r2SCAN predicts that hexagonal neptunium diboride in #191 has a shear modulus μ of 167.3 GPa and an E of 372 GPa.
HSE06+D3 predicts that monoclinic potassium lithium lead oxide (KLiPbO₂) in #12 has a calculated smallest direct gap of 3.54 eV, a crystallographic density D_x of 5.74 g cm⁻³ and a formation energy ΔE_cp relative to the most competing phases of 45 meV atom⁻¹.
HSE06 predicts that cubic potassium tellurate in #227 has a calculated bandgap of 4.56 eV.
r2SCAN predicts that KSrP in P63/mmc has a calculated bandgap of 0.77 eV.
PBE gives CsGdCdTe3 in Cmcm a ΔH_f of -1.12 eV atom⁻¹.
r2SCAN gives hexagonal tantalum disilicide a crystallographic density D_x of 9.11 g cm⁻³, a formation energy ΔE_cp relative to the most competing phases of -104 meV atom⁻¹, an energy of cohesion of 6.22 eV atom⁻¹ and a DOS at the Fermi level of 0.31 per eV per atom. When it is measured, the density is 9.1 g/cm³ (C40).
r2SCAN gives orthorhombic cesium copper phosphide (Cs₂CuP) in #63 a cell volume per atom of 33.0 A^3/atom.
r²SCAN+U predicts that hexagonal FeKO₄Si in #173 has a net magnetic moment μ of 0.00 μB per atom.
r²SCAN+U gives monoclinic potassium lead iron oxide (KPb₂FeO₆) in #6 a net magnetic moment μ of 0.00 μB per atom.
r2SCAN gives tetragonal sodium manganese arsenide (NaMn₂As₂) in #129 a cell volume per atom of 24.0 A^3/atom.
r²SCANh gives orthorhombic zinc aluminum technetium sulfide (ZnAl₄TcS₈) in #31 an E_g (r2SCANh) of 1.20 eV and a r²SCANh direct–fundamental gap difference of 0.00 eV.
HSE06 predicts that monoclinic AsRuTe in #14 has a calculated bandgap of 0.73 eV.
r2SCAN predicts that NaAgO in Cmme has a cell volume per atom of 15.3 A^3/atom. Measurements on NaAgO (I-4m2) find a volume of 17.37 Å³/atom (diffraction).
r²SCAN+rVV10 predicts that rhombohedral silver iodide (Ag₃I₅) in #166 has a net magnetic moment μ of 0.00 μB per atom.
r2SCAN predicts that hexagonal Hf-Ir compound HfIr₃ in #194 has a bulk modulus B of 298 GPa. Experimentally, HfIr3 (Pm-3m) has a bulk modulus of 279 GPa (powder, high-pressure X-ray diffraction).
r²SCAN+D4 gives monoclinic C₂Cl₃NS₂ in #4 a net magnetic moment μ of 0.00 μB per atom.